Simulation summary

Cr4AlGeC2 [P-6m2], (11-20) surface, 4.3 Å film by r2SCAN -> calculated Eg 0.0 eV
SrPdZnSn2 [P4/nmm], (100) surface, 6.8 Å film by r2SCAN -> calculated Eg 0.0 eV
Au3SnSb2 [No. 139], (100)-oriented surface, 4.0 Å film by HSE06 -> calculated Eg 0.0 eV
Ti5CuNi2 [I4/mmm] by r2SCAN+rVV10 -> calculated Eg 0.0 eV
Ti2TaBi [No. 123], (110)-oriented surface, 7.4 Å film by HSE06 -> calculated Eg 0.0 eV
RbCuC2 [No. 123], (110)-oriented surface, 12.6 Å film by TASK -> calculated Eg 2.5 eV
GeSi2 [No. 141], (001)-oriented surface, 12.4 Å film, hydrogen-capped by HSE06 -> calculated Eg 1.5 eV
B5P2AsSb2 [C2], (100) surface, 7.7 Å film by HSE06 -> calculated Eg 0.8 eV
Nb2Cu, (001) film, about 9 Å thick, with Zr for the outermost Nb by HSE06 -> calculated Eg 0.0 eV
Cd2ZnSe3 [No. 157], (10-10)-oriented surface, 18.8 Å film by r2SCAN -> calculated Eg 1.6 eV [experiment: bulk Cd2ZnSe3 (alloy, P63mc): band gap 1.99 eV (295 K, photoluminescence)]
Mg3PdZn [No. 12], (001)-oriented surface, 11.3 Å film by HSE06 -> calculated Eg 0.0 eV
BSe [No. 160], two-dimensional crystal, 1 layer by r2SCAN+D3(BJ) -> calculated Eg 3.0 eV
PtNi2Cu3 [No. 187], (11-20)-oriented surface, 7.7 Å film by HISS -> calculated Eg 0.0 eV
ordered Cd0.2Hg0.4Zn0.4Se [No. 44] by HISS -> calculated Eg 1.2 eV
Au5Ag6Ga, (001) surface slab, about 12 Å thick ({110} on the underlying tetragonal axes), with Cd for the outermost Ag by HSE06 -> calculated Eg 0.0 eV
Ba3FeSn2O9 [No. 164] by HSE06 -> calculated Eg 0.0 eV
ordered SrMg0.5Zn0.5 [No. 123] by rMS-RPBEl -> calculated Eg 0.0 eV
Co3PtPd2 [No. 12] by HSE06 -> calculated Eg 0.0 eV
IrRh2 [No. 141], (001)-oriented surface, 11.4 Å film by PBEsol -> calculated Eg 0.0 eV
W4Ni3 [Cm] by HSE06 -> calculated Eg 0.0 eV
Ca2RhAl3 [No. 194], (10-10)-oriented surface, 4.8 Å film by HSE12s -> calculated Eg 0.0 eV
HgZn2S3, (11-20) film, about 8 Å thick (on the ordered crystal's own axes), with Te for the outermost S by LDA -> calculated Eg 1.9 eV
GaN, (110) surface slab, about 8 Å thick, with Sc for the outermost Ga by HSEsol -> calculated Eg 1.5 eV
TaW3 [No. 71], (100)-oriented surface, 9.5 Å film by SOGGA -> calculated Eg 0.0 eV
NbV2S6 [No. 162] by HSE06+D3(BJ) -> calculated Eg 0.0 eV
Ca2MoO5 [No. 5], (100)-oriented surface, 4.3 Å film by HSE06 -> calculated Eg 3.9 eV
SnCd2HgS4 [No. 82] by PBEsol -> calculated Eg 0.8 eV
ordered AlP0.25As0.5Sb0.25 [No. 82] by SCAN -> calculated Eg 1.3 eV
CsCl-type CaPd [Pm-3m], (110) surface, 9.8 Å film by HISS -> calculated Eg 0.0 eV
zincblende ZnPo, (110)-oriented surface, 15.5 Å film by HSE06 -> calculated Eg 1.1 eV
Sr2Ir2CuSi3 [No. 38], (010)-oriented surface, 8.4 Å film by HSE06 -> calculated Eg 0.0 eV
Ti2RuSi2, (100) surface slab, about 9 Å thick (on the ordered crystal's own axes) by HISS -> calculated Eg 0.0 eV